Computed values

## ZnAuHfMg (space group F4̄3m)
DFT (PBEsol) results
remark: without LO-TO splitting
highest zone-center phonon: 253 cm-1

## HfSi₂GeO₈ (space group Immm)
r2SCAN meta-GGA results
remark: without LO-TO splitting
highest zone-center phonon: 938 cm-1

## BiTeS (space group C2/m)
DFT-LDA results
remark: without LO-TO splitting
highest zone-center phonon: 192 cm-1

## Ga₂AuLa₃ (space group P4/mmm), under biaxial strain of -2.25% in the (001) plane, other dimensions fixed
DFT (PBEsol) results
remark: without LO-TO splitting
highest zone-center phonon: 143 cm-1

## chlorine (space group P2₁/c), P = 4.5 GPa
r2SCAN+D3(BJ) results
remark: without LO-TO splitting
highest zone-center phonon: 468 cm-1
lab value: Cl (Cmce) at ambient pressure: highest zone-centre phonon 540 cm⁻¹ (15 K, Raman spectroscopy)

## BeZnTe2 (space group Pmn21)
r2SCAN meta-GGA results
remark: without LO-TO splitting
highest zone-center phonon: 479 cm-1

## δ′-dititanium nitride, -3% (100) biaxial strain
r2SCAN meta-GGA results
remark: without LO-TO splitting
highest zone-center phonon: 707 cm-1

## B₃N₂P (space group Imm2), +1.2% (100) biaxial strain
DFT (PBEsol) results
remark: without LO-TO splitting
highest zone-center phonon: 962 cm-1

## NbScCa₂O₆ (space group R3̄)
vdW-DF3-opt2 results
remark: without LO-TO splitting
highest zone-center phonon: 797 cm-1

## B2 InPd, uniaxially strained by +1.6% along [110]
HSE06 hybrid DFT results
remark: without LO-TO splitting
highest zone-center phonon: 144 cm-1

## half-Heusler IrTaGe
DFT (PBEsol) results
remark: without LO-TO splitting
highest zone-center phonon: 210 cm-1

## NbSiBi (space group P4/nmm)
PET-MAD-S 1.6 (machine-learned potential) results
remark: without LO-TO splitting
highest zone-center phonon: 333 cm-1

## Pd₂W (space group Immm), +2% (001) biaxial strain
r2SCAN meta-GGA results
remark: without LO-TO splitting
highest zone-center phonon: 225 cm-1

## AsSAt (space group P2₁/m)
DFT (PBEsol) results
remark: without LO-TO splitting
highest zone-center phonon: 314 cm-1

## AgSrO₂ (space group C2/m), uniaxial strain ∥ [001]: +2.4%, transverse dimensions constant
DFT (PBEsol) results
remark: without LO-TO splitting
highest zone-center phonon: 515 cm-1

## AlMoTi (space group P6₃/mmc)
DFT (PBEsol) results
remark: without LO-TO splitting
highest zone-center phonon: 390 cm-1

## RuRbKSe₂Cl₄ (space group I4̄m2)
DFT (PBEsol) results
remark: without LO-TO splitting
highest zone-center phonon: 325 cm-1

## GeClI (space group Pnma)
rVV10 results
remark: without LO-TO splitting
highest zone-center phonon: 261 cm-1

## delta-WN (space group P-6m2), +5.4% shear strain between [1-100] and [11-20]
HSE06 hybrid DFT results
remark: without LO-TO splitting
highest zone-center phonon: 495 cm-1

## TaTi₅Sb₂ (space group P4̄m2)
PET-OMat-S (machine-learned potential) results
remark: without LO-TO splitting
highest zone-center phonon: 295 cm-1

## MnNa₃H₆ (space group R3̄), -3.6% (112̄0) biaxial strain
HSE06 hybrid DFT results
remark: without LO-TO splitting
highest zone-center phonon: 1819 cm-1

## silicon dioxide (space group I4₁/amd)
PET-OMat-S (machine-learned potential) results
remark: without LO-TO splitting
highest zone-center phonon: 901 cm-1
lab value: SiO2 (P42/mnm): highest zone-centre phonon 966.2 cm⁻¹ (Raman)

## gallium orthoarsenate (space group Cmmm)
DFT (PBEsol) results
remark: without LO-TO splitting
highest zone-center phonon: 798 cm-1

## Rh₆VW (space group P6̄m2)
MACE-MPA-0 (machine-learned potential) results
remark: without LO-TO splitting
highest zone-center phonon: 244 cm-1